DFT results

Formula & Symmetry & Case & Method & Remark & Result & expt. \\
\hline
cubic Ba$_{2}$VSbO$_{6}$ & Fm$\bar{3}$m & - & PBEsol+DMFT & - & long-time d-shell moment in the paramagnet (maximum over sites) 1.970 μ_B; highest instantaneous on-site magnetic moment of the d electrons 2.149 μ_B & - \\
LiZrIrSn & F-43m & - & PET-OMAD-S (machine-learned potential) & - & polycrystalline longitudinal sound velocity 4.639 km s⁻¹; speed of sound (shear waves, polycrystal) 2.449 km s⁻¹; θ$_{D}$ from the mean sound velocity 319.8 K & - \\
TaV2CN2 & Cm & - & PBEsol & - & K$_{0}$ 332 GPa & - \\
cubic TiFeCuIn & F$\bar{4}$3m & - & r²SCAN+SOC & not the ground state; doubtful & net magnetization 0.37 μB/atom & - \\
InTlBi2 & I-42d & - & r2SCAN & - & frequency of the lowest Γ-point optical mode (negative values denote imaginary frequencies) 10.14 cm-1 & - \\
tetragonal Mg$_{2}$Cd$_{3}$Te$_{5}$ & I$\bar{4}$m2 & - & HSE06 & - & calculated band-gap energy 2.15 eV & Cd0.6Mg0.4Te (alloy, F-43m): band gap 2.35 eV (film, 5 K) \\
orthorhombic Ag$_{2}$Au & Cmcm & - & HSE06 & - & calculated band-gap energy 0.00 eV & - \\
orthorhombic RbNbS$_{3}$ & Cmc2$_{1}$ & - & HSE06 & - & calculated direct gap E$_{g}$,dir 0.702 eV & - \\
SrPbF6 & R-3 & +2.25% shear strain between [1-100] and [11-20] & HSE06+BSE & - & lowest direct exciton binding energy 3.323 eV; spectral position of the lowest-energy bright exciton 3.413 eV; n$_{BSE}$(589 nm) 1.529 & - \\
cubic CsTaN$_{2}$ & Fd$\bar{3}$m & keeping the CsVN$_{2}$ lattice & HSE06 & - & frequency of the lowest Γ-point optical mode (negative values denote imaginary frequencies) -350.1 cm-1 & - \\
tetragonal ScGa$_{2}$AlN$_{4}$ & I$\bar{4}$ & - & PBEsol & - & θ$_{D}$ from the mean sound velocity 580.3 K & - \\
tetragonal Sc$_{4}$HfCu & P4/mmm & - & vdW-DF2 & - & V/N 22.5 Å³ per atom & - \\
rhombohedral Cd$_{5}$SSe$_{3}$Te & R3m & P = 4 GPa & HSE06 & - & calculated band-gap energy 0.93 eV & - \\
tetragonal Sc$_{3}$ZnAl$_{2}$ & P4/mmm & (110) biaxial strain, ε = -3% & r2SCAN & - & V/N 18.1 Å³ per atom & - \\
trigonal MgO & P3m1 & +1.2% [1$\bar{1}$00]/[11$\bar{2}$0] shear strain & revPBE0 & - & calculated band-gap energy 6.03 eV & unstrained MgO (Fm-3m): band gap 7.67 eV (ground-state structure, not zinc-blende; at Γ) \\
tetragonal SrSnN & P4/nmm & - & r²SCAN+rVV10 & - & V/N 21.0 Å³ per atom & - \\
monoclinic Mg$_{2}$Cd$_{2}$STe$_{3}$ & Cm & P = 1 GPa & r2SCAN & - & a 14.75 Å; b-axis lattice constant 4.437 Å; length of lattice vector c 7.670 Å; ρ 4.630 g/cm^3; mean nearest-neighbour (NN) spacing 2.640 Å; min. Mg–1NN distance 2.518 Å & - \\
tetragonal Ta$_{2}$MoIr & P4/mmm & keeping the Ta$_{2}$MoCo lattice & HSE06 & - & calculated band-gap energy 0.00 eV & - \\
hexagonal Al$_{5}$C$_{3}$N & P6$_{3}$mc & (10$\bar{1}$0)-plane biaxial strain: +3%, cell clamped out of plane & HSE06 & - & calculated band-gap energy 1.44 eV & unstrained Al5C3N (alloy, P63/mmc): band gap 2.2 eV \\
orthorhombic W$_{3}$VCN & Imm2 & (010) biaxial strain, ε = -3% & r2SCAN & - & frequency of the lowest Γ-point optical mode (negative values denote imaginary frequencies) 117.4 cm-1 & - \\
orthorhombic GaB$_{4}$P$_{4}$Sb & Imm2 & - & PBEsol & - & K$_{0}$ 132 GPa & - \\
rhombohedral Sb$_{2}$S$_{2}$Se & R$\bar{3}$m & - & TASK & - & conduction-band effective mass 0.24 mₑ & - \\
cubic NaMgBi & F$\bar{4}$3m & - & PBEsol & doubtful: the gap is so narrow that the bands may be crossed or inverted & calculated band-gap energy 0.02 eV & - \\
tetragonal MgPd$_{2}$Cu & P4/mmm & - & r²SCAN+rVV10 & - & DOS near E$_{F}$ (about ±0.2 eV) 0.208 states/eV per atom; mean Fermi velocity ⟨v$_{F}$⟩ 8.241 10⁵ m/s & - \\